Task: estimate the DFT-PBEsol result for trigonal PbCdSnS3 [P3m1, #156] (biaxially strained by +0.75% in the (0001) plane).
Answer: lowest Γ-point phonon frequency excluding acoustic modes (imaginary reported as negative) 54.33 1/cm

Q: What does DFT-r2SCAN give for Sr2Nb2O7 [Cmc21] (remark: without LO-TO splitting)?
A: The highest Γ-point phonon frequency is 860 1/cm.
When Sr2Nb2O7 (Cmc21) is measured, the highest zone-centre phonon is 864.9 cm⁻¹ (300 K, Raman scattering).

Q: What does DFT-r2SCAN give for cubic MgPtCu4 [F-43m, #216]?
A: The D(E) averaged from about 0.2 eV below to about 0.2 eV above E_F is 0.344 states/eV per atom, the intraband plasma frequency ω_p (isotropic average) is 5.698 eV and the directionally averaged resistivity–mean free path product is 10.77 10⁻¹⁶ Ω m².

Task: estimate the BEEF-vdW result for 2H-vanadium(IV) telluride [P63/mmc, #194].
Answer: lowest Γ-point phonon frequency excluding acoustic modes (imaginary reported as negative) 14.14 1/cm

Task: estimate the r2SCAN+SOC result for cubic Mg3GeN [Pm-3m, #221].
Answer: mean atomic volume 15.2 Å³/atom

Task: estimate the DFT-PBEsol result for hexagonal BaAgGe [P-6m2, #187].
Answer: resistivity–mean free path product in the basal plane 12.67 10⁻¹⁶ Ω m² and ρλ along the c-axis 29.25 10⁻¹⁶ Ω m²

Task: estimate the DFT-PBEsol result for orthorhombic Au2GeSSe2 [Cmc21, #36] (remark: doubtful).
Answer: average high-frequency dielectric constant 8.051 and n_avg (long-wavelength limit, mean over directions) 2.837

Task: estimate the DFT-PBEsol result for orthorhombic MgPbTi2O6 [Pmm2, #25].
Answer: E_form -2.60 eV atom⁻¹